At the HSE06 level, thortveitite-type manganese pyroarsenate (spin-paired calculation) (remark: doubtful: it includes the strain energy of another functional's geometry) shows an energy referenced to the solution from a ferromagnetic initial guess of 4853 meV per Mn atom.

According to HSE03, titanium carbide [P-6m2] (keeping the MoC lattice) has an electronic density of states near the Fermi level (within about 0.2 eV) of 0.138 states/eV per atom.

According to LDA, Cr6AlSi [P4/mmm] (remark: doubtful) has a magnetic moment of 0.58 μB/atom.

According to PBEsol, Na2AgTl3S6 [C2/m] (+2.25% biaxial strain in the (001) plane) has an elastic strain energy of 6.141 meV atom⁻¹ and a mean in-plane stress (negative in compression) of 1.995 GPa.

At the r2SCAN level, TaNbPd6 [P21/m] shows a calculated Eg of 0.00 eV.

According to r2SCAN, Hg2GeTe4 [I-4] has a harmonic mean of the directional hole effective masses of 0.137 m_0. Experiment gives it a hole mass of 0.21 m_e (polycrystal, 323 K, density-of-states mass from Seebeck and Hall data).

At the PBEsol+DMFT level, Al4ZrTiO10 [Amm2] shows a largest lasting magnetic moment of any d shell in the paramagnetic regime of 0.048 Bohr magnetons and a largest unscreened (instantaneous) d-shell local moment of 1.169 Bohr magnetons.

According to HSE06+BSE, silica [P1] (+2% strain along [100], no Poisson relaxation) has a lowest direct exciton binding energy of 1.650 eV and a n at 589 nm including e–h interaction of 1.491. In the lab, unstrained SiO2 (amorphous, fused quartz) shows a refractive index of 1.46 (visible). In the lab, unstrained SiO2 (α-quartz, P3121) shows an exciton binding energy of 0.6 eV (single crystal, approximate, absorption edge minus first exciton peak).

At the r2SCAN level, LaScAl2O6 [Imm2] (+1.6% biaxial strain parallel to (001), zero out-of-plane strain) shows an avg. NN distance rNN of 1.981 Å, a distance from scandium to the closest atom in its first coordination shell of 2.156 Å and a d_max from Sc to its first coordination shell of 2.193 Å.

According to SevenNet-l3i5 (machine-learned potential), Hf3Mo2C2N3 [R3m] has a volume of 11.4 A^3/atom.

According to PBEsol, AgSn [Cmcm] has a volume of 21.3 A^3/atom.

At the PBEsol level, Mg2Cd6S7Se [P3m1] shows a harmonic mean of the directional hole effective masses of 0.446 m_0 and a median optical transition energy of 5.686 eV.

According to r2SCAN, Be2Zn3S4Te [R3m] has a harmonic mean of the directional hole effective masses of 0.368 m_0 and a median optical transition energy of 6.688 eV.

According to r²SCAN+rVV10, Mo2TaS6 [C2/m] has a volume of 19.0 A^3/atom.

According to r2SCAN, Sc2TiZnN [P4/mmm] (-4.5% uniaxial strain parallel to [001]) has a volume of 15.4 A^3/atom.

According to vdW-DF-cx, antiperovskite Sc3InN [Pm-3m] (+0.5% uniaxial strain parallel to [001]) has an electronic density of states near the Fermi level (within about 0.2 eV) of 0.471 states/eV per atom, an elastic strain energy of 0.301 meV atom⁻¹ and a uniaxial normal stress (compression negative) of 1.070 GPa.

At the r2SCAN level, Ca2Ir4ZnGa3 [P-4m2] shows a crystal density of 10.36 g cm⁻³, an avg. NN distance rNN of 2.612 Å, a cell length a of 4.180 Å, a c-axis length of 10.31 Å and a first-shell ⟨d⟩ at the Ga site of 2.482 Å.

At the r2SCAN level, Ta6Pt7 [R-3m] shows a ΔHf of -0.48 eV atom⁻¹.

According to PBEsol, Zr4Au4AlGa3 [P-43m] has a median optical transition energy of 2.410 eV.

According to EAM (force field), Co4Pd4Ni [I4/mmm] has an elastic tensor component C44 of 88.37 GPa, a VRH Poisson's ratio of 0.357, a polycrystalline P-wave velocity of 5.014 km/s, a vt (polycrystal) of 2.362 km/s and a ΘD (elastic) of 336.9 K.

According to LAK, IrSn [R-3m] has a volume of 18.6 A^3/atom. Experimentally, IrSn (P63/mmc) has a volume of 19.05 Å³/atom (diffraction).

According to PBEsol+DMFT, Pt3AlNi4 [Pmm2] has a largest lasting magnetic moment of any d shell in the paramagnetic regime of 0.410 Bohr magnetons, a largest unscreened (instantaneous) d-shell local moment of 1.048 Bohr magnetons and a quasiparticle mass enhancement 1/Z of 1.933.

According to PBEsol, Nb6WSi [Pm-3] has a ΔHf of -0.22 eV atom⁻¹.

At the HSE06 level, Zr4N2O5 [I4cm] (+1% biaxial strain in the (110) plane) shows a calculated minimum direct energy gap of 3.776 eV.